Simulation summary

Task: estimate the GGA-PBEsol result for ordered Co2Hf0.5Zr0.5Si2 [No. 12].
Answer: lattice constant a 10.27 Å, b 3.703 Å, lattice constant c 7.407 Å, mass per unit volume 7.806 g/cm3, mean distance to the closest neighbouring atom 2.349 Å and ∠(a, c) of the conventional cell 111.1 °

Task: estimate the GGA-PBEsol result for vanadium tantalum niobium carbide (V3Ta2NbC6) [No. 174].
Answer: mass per unit volume 8.505 g/cm3, mean distance to the closest neighbouring atom 2.040 Å, lattice constant a 5.142 Å, lattice constant c 5.796 Å, average distance between Ta and its 6 nearest neighbours 2.204 Å and average distance between Nb and its 6 nearest neighbours 2.144 Å

Q: What does HSE give for 1T-VTe2 [No. 164]?
A: The calculated band gap is 0.00 eV.

Q: What does GW (G0W0@PBE) give for GaBAs2 [No. 115]?
A: The calculated band gap is 0.90 eV.

Task: estimate the PW91 result for a (010) slab of ordered Ta0.5Nb0.5 [No. 67] (4.7 Å film).
Answer: DOS within ~0.2 eV of EF 1.423 states/eV per atom

Task: estimate the GGA-PBEsol result for a (001) slab of tetragonal scheelite BiVO4 [No. 88] (8.7 Å film).
Answer: surface formation energy 0.46 J/m^2

Q: What does GGA-PBE give for a neutral vacancy on the N sublattice (site 2 of 4) in ordered In0.75Ga0.25N [No. 156] (32-atom cell)?
A: The average outward relaxation of the first-neighbor shell around the defect is -0.058 Å and the largest displacement magnitude among host-lattice atoms is 0.074 Å.

Task: estimate the MACE-MPA-0 (machine-learned potential) result for a (100) slab of Ca-Li compound CaLi2 [No. 139] (9.5 Å film).
Answer: surface formation energy 0.44 J/m^2

Q: What does r²SCAN give for zinc aluminum selenide (ZnAl2Se4) [No. 5]?
A: The V/N is 24.1 A^3/atom.
Experimentally, ZnAl2Se4 (I-4) has a volume of 23.58 Å³/atom (diffraction).

Q: What does HSE06@PBE give for a (11-20) slab of AlBN2 [No. 156] (4.3 Å film)?
A: The calculated band gap is 3.19 eV.

Q: What does r²SCAN give for ordered In0.5Al0.5P [No. 156]?
A: The V/N is 23.0 A^3/atom.

Q: What does GGA-PBEsol give for a (010) slab of AgGaSeTe [No. 8] (5.9 Å film) (remark: doubtful: the cells may differ in a second way, such as a distortion that only some of them made, so their differences needn't come from the stated change)?
A: The DOS within ~0.2 eV of EF is 0.589 states/eV per atom.

Q: What does r²SCAN give for an atomically thin sheet of 3R-MoS2 [No. 160] (2 layers) (remark: doubtful)?
A: The VBM depth below vacuum is 5.51 eV.
When MoS2 (2H monolayer, P63/mmc) is measured, the ionisation energy is 6.02 eV (monolayer, UPS).

Task: estimate the GGA-PBEsol result for ordered Hf0.5Zr0.5Ge0.5Si0.5O4 [No. 82].
Answer: E_form -2.96 eV per atom

Task: estimate the HSE06@PBE result for Te5Se [P2].
Answer: calculated min. direct gap 0.720 eV

Q: What does r²SCAN give for a (100) slab of titanium vanadium oxide (TiVO4) [No. 119] (3.8 Å film) (remark: doubtful: it includes the strain energy of another functional's geometry)?
A: The surface formation energy is 0.54 J/m^2.

Task: estimate the PBE+D3(BJ) result for a neutral Si vacancy in Mg2SnSiN4 [I-4] (32-atom cell).
Answer: M_tot per cell 4 Bohr magnetons and maximum site-projected spin moment 0.931 Bohr magnetons

Task: estimate the GGA-PBEsol result for zirconium tin platinum sulfide (Zr2SnPtS8) [No. 12] (remark: doubtful).
Answer: hole effective mass (harmonic mean over directions) 0.685 mₑ

Task: estimate the SevenNet-l3i5 (machine-learned potential) result for magnesium tin arsenide (MgSnAs2) [No. 160].
Answer: arithmetic mean of the Voigt and Reuss shear moduli 13.38 GPa, modulus of elasticity (Hill average) 36.36 GPa, C11 66.37 GPa, C12 38.39 GPa, C13 28.02 GPa and C33 64.30 GPa

Task: estimate the HSE result for a (001)-oriented slab of NaAsF6 (about 8 Å thick (on the ordered crystal's own axes)).
Answer: VBM depth below vacuum 11.71 eV

Task: estimate the GGA-PBE result for a (10-10) slab of silver lithium chloride (AgLiCl2) [No. 166] (6.5 Å film).
Answer: electron affinity χ 4.55 eV

Task: estimate the r²SCAN result for ordered In0.5Al0.5 [No. 6].
Answer: V/N 21.5 A^3/atom

Q: What does HSE06@PBE give for Mg2SnSiO6 [R3]?
A: The calculated band gap is 5.32 eV.

Q: What does GGA-PBEsol give for Au incorporated on the Ni sublattice (site 1 of 2) in Ni-Fe compound Ni3Fe [No. 139] (1 in 24)?
A: The energy of substitution is 0.62 eV.

Task: estimate the GGA-PBEsol result for a (0001) slab of alpha-quartz GeO2 (9.5 Å film).
Answer: VBM depth below vacuum 8.18 eV

Q: What does AM05 give for B5P3As2 [No. 44]?
A: The E_form is -0.25 eV per atom.

Q: What does GGA-PBEsol give for Al incorporated on the Fe sublattice in Sc-Ta-Fe compound ScTaFe2 [No. 225] (1 in 16) (remark: doubtful)?
A: The degree of spin polarisation around EF is 1.69 %.

Task: estimate the r²SCAN result for a (010) slab of Au-Cu-Sn compound AuCuSn8 [No. 21] (12.2 Å film).
Answer: DOS within ~0.2 eV of EF 0.468 states/eV per atom

Q: What does GGA-PBE give for a (110) slab of Ti-Mo compound TiMo [No. 12] (9.8 Å film) (remark: doubtful: it includes the strain energy of another functional's geometry)?
A: The surface formation energy is 2.35 J/m^2.

Task: estimate the HSE result for B4 ZnO.
Answer: calculated min. direct gap 2.510 eV
As measured, it has a band gap of 3.2 eV (300 K).

Task: estimate the DFT-LDA result for Sn incorporated on the Al sublattice in lithium aluminum oxide (LiAlO2) [No. 92] (1 in 8).
Answer: M_tot per cell 0.926 Bohr magnetons and maximum site-projected spin moment 0.169 Bohr magnetons

Task: estimate the GGA-PBEsol result for a (110)-oriented slab of Cu (about 9 Å thick).
Answer: DOS within ~0.2 eV of EF 0.288 states/eV per atom